Computed values

Crystal; Symmetry; Case; Method; Remark; Result; measured
RuNi3Si4; R3; Bi substituting for Si (next to 6 Ni, 1 Ru and 6 Si), 1 in 16; r2SCAN; -; substitution energy E_sub 3.67 eV; -
orthorhombic Ti2Zn3Al3; Pmmm, No. 47; -; AM05; doubtful: the average over energy may be far from the value at the Fermi level itself, and can even change the other way; mean density of states in a window of roughly ±0.4 eV centred on EF 0.360 states/eV per atom; -
IrIn2O6; Pnnm; (001) surface, 13.1 Å film; r2SCAN; -; surface formation energy 1.52 J/m^2; -
orthorhombic Zr3Fe; Cmcm, No. 63; -; r2SCAN; -; "unit cell dimension a 3.252 Å; length of lattice vector b 10.93 Å; c-axis length 8.978 Å"; a = 3.321, b = 10.966, c = 8.825 Å (diffraction, on the paper's own axes)
orthorhombic SrPtIn; Pnma, No. 62; -; r2SCAN-L; -; mean density of states in a window of roughly ±0.4 eV centred on EF 0.520 states/eV per atom; -
triclinic BiAs2S4; P1, No. 1; Te on the As site (site 4 of 4), 1 in 8; DD-r2SCANH; -; "theoretical electronic gap between occupied and empty levels 0.957 eV; net μ_spin per cell 1 μB; maximum local spin moment 0.418 μB"; -
rhombohedral InGa3AsSb3(11-20) surface; R3m, No. 160; 10.8 Å film; r2SCAN+D3(BJ)-ATM; -; E_vac − E_CBM 4.04 eV; -
hexagonal InGaS2; P63mc, No. 186; -; r2SCAN+D3(BJ); -; volume per atom 23.8 Å^3/atom; -
tetragonal CaNi4Sb2(100) surface; P42/mnm, No. 136; 11.3 Å film; r2SCAN-L; doubtful: it includes the strain energy of another functional's geometry; surface formation energy 0.88 J/m^2; -
tetragonal Mg2Y4MnCrB2; I4/mmm, No. 139; -; HSE06; -; "spin polarization P close to the Fermi level -36.25 %; Hill-averaged shear modulus GH 49.78 GPa; aggregate Young's modulus Y (VRH) 118.3 GPa; frequency of the highest optical mode at Γ in the computed cell 591.0 1/cm; maximum local spin moment 3.707 μB; isotropic Poisson ratio (VRH) 0.188"; -
rhombohedral MgBe2Zn2S5; R3m, No. 160; Ga on the Zn site (site 2 of 2), 1 in 6; PBEsol; -; substitution energy E_sub 1.82 eV; -
orthorhombic AgCu9; Pmmm, No. 47; -; PBEsol; without LO-TO splitting; maximum zone-center phonon frequency (no LO-TO splitting) 249 1/cm; -
trigonal GaAlAs2; P-3m1, No. 164; Zn on the Ga site, 1 in 9; HSE06; doubtful: it includes the strain energy of another functional's geometry; substitution energy E_sub 0.19 eV; -
tetragonal Zr2MoAu(110) surface; P4/mmm, No. 123; 9.6 Å film; optB88-vdW; -; workfunction 4.42 eV; -
trigonal Co2AlSi2; P-3m1, No. 164; -; PBEsol+DMFT; -; "long-time d-shell moment in the paramagnet (maximum over sites) 0.044 μB; maximum short-time (τ = 0) d-shell moment 1.285 μB"; -
monoclinic WMoS3Te; Cm, No. 8; sheet, 1 layer; r2SCAN; doubtful; ionization potential (IP) 6.07 eV; -
monoclinic Sr3Zn3CdIn2Ga6; C2, No. 5; -; r2SCAN; -; mean density of states in a window of roughly ±0.4 eV centred on EF 0.308 states/eV per atom; -
Pb4SeTe2S; Cmmm; -; PBEsol; -; E_f -0.40 eV per atom; -
tetragonal Pd4Co3NiGe4; I-42m, No. 121; -; r2SCAN; -; net magnetic moment μ 0.16 Bohr magnetons per atom; -
orthorhombic In2AlNP2(010) surface; Imm2, No. 44; 5.9 Å film; r2SCAN; -; E_vac − E_CBM 4.41 eV; -
RbKCdO2; I4mm; (110) surface, 5.6 Å film; PBEsol; -; ionization potential (IP) 3.85 eV; -
rhombohedral Hg3ZnTe4(11-20) surface; R3m, No. 160; 6.8 Å film; HSE06; -; E_vac − E_CBM 3.82 eV; -
In5GaSe3S3; Cm; -; r2SCAN+D3(BJ)-ATM; -; theoretical band gap Eg 1.08 eV; -
trigonal K3TiNb2O9; P-3m1, No. 164; neutral K-site vacancy (site 1 of 2), 30-atom cell; HSEsol; -; mean density of states in a window of roughly ±0.4 eV centred on EF 0.377 states/eV per atom; -
GdTiO3; Pnma; (100) surface, 8.4 Å film; PBEsol; doubtful; "average nearest-neighbour interatomic distance 2.005 Å; film thickness t from the outermost nuclear positions 7.404 Å; separation of the closest pair of atoms 1.835 Å"; -
monoclinic SrPSe3(110) surface; P21/c, No. 14; 9.2 Å film; PBEsol; -; ionization potential (IP) 4.74 eV; -
hexagonal Zr2MoB6; P6/mmm, No. 191; -; SCAN+rVV10; -; mean density of states in a window of roughly ±0.4 eV centred on EF 0.328 states/eV per atom; -
WN2; P6422; (11-20) surface, 12.6 Å film; HSE06; doubtful: it includes the strain energy of another functional's geometry; surface formation energy 2.77 J/m^2; -
tetragonal Ta2NbWC4(110) surface; P4mm, No. 99; 11.1 Å film; HSEsol; doubtful: it includes the strain energy of another functional's geometry; surface formation energy 1.74 J/m^2; -
tetragonal NbCo3Al2(110) surface; P4/mmm, No. 123; 7.8 Å film; r2SCAN; -; mean density of states in a window of roughly ±0.2 eV centred on EF 0.882 states/eV per atom; -
tetragonal AgCu15Al4; P4/mmm, No. 123; Ge on the Al site (site 2 of 2), 25% Ge; r2SCAN+rVV10; -; mean density of states in a window of roughly ±0.4 eV centred on EF 0.281 states/eV per atom; -
monoclinic BaP3; C2/m, No. 12; -; PBEsol; -; bulk modulus B0 47 GPa; -